[HSE06+D3] dimorphite (As4S3) (Pnma), at 1.5 GPa: theoretical smallest direct gap = 2.578 eV
[DFT-PBEsol] Ti (Cccm): volume = 16.5 Å³/atom; vs experiment: Ti (P63/mmc): volume = 17.66 Å³/atom (diffraction)
[DFT-PBEsol] Ti3Nb2Ru3 (Cmmm): density of states within about 0.2 eV of the Fermi level = 0.702 states/eV per atom
[r2SCAN+rVV10] HfSn2PtS8 (P3m1), (0001)-plane biaxial strain: +3.6%: lattice constant a = 3.750 Å, lattice constant c = 22.50 Å, density = 5.258 g/cm³, mean distance to the nearest neighbour = 2.549 Å, shortest distance from Sn to its first shell of neighbours = 2.595 Å, longest distance from Sn to its first shell of neighbours = 2.597 Å
[r2SCAN+rVV10] C4H5NO4S (P-1): shear modulus (Hill average) = 6.27 GPa, Young's modulus (Hill average) = 16.31 GPa, Poisson's ratio (Hill average) = 0.301
[HSE06+D3(BJ)] C28H16N2 (C2/c), pressure: 4.5 GPa (remark: doubtful: the cell isn't fully relaxed): theoretical smallest direct gap = 2.068 eV
[rev-vdW-DF2] orpiment (As2S3) (P21/c), -3.6% uniaxial strain along [001]: theoretical smallest direct gap = 1.780 eV; vs experiment: unstrained As2S3 (phase not stated): smallest direct gap = 2.8 eV (single crystal, absorption)
[DFT-r2SCAN] Cd3BeS2Te2 (Pm), -0.75% biaxial strain in the (001) plane: volume = 26.7 Å³/atom